{"compound": "cobalt distannide (CoSn2)", "space_group": "I4/mcm, #140", "system": "-0.75% uniaxial strain along [001]", "method": "MACE-MPA-0 (machine-learned potential)", "volume [Å³ per atom]": 18.5, "observed": "unstrained CoSn2 (I4/mcm): volume 18.42 Å³/atom (diffraction)"}
{"compound": "Ag2CuAu3", "space_group": "P3m1, #156", "method": "r2SCAN", "volume [Å³ per atom]": 16.6}
{"compound": "ordered Mg0.6Cd0.2Hg0.2Se0.2Te0.8", "space_group": "Cm, #8", "method": "GAM", "volume [Å³ per atom]": 35.4}
{"compound": "Ru2PtNiAl4", "space_group": "P4mm, #99", "method": "HSE06", "volume [Å³ per atom]": 13.1}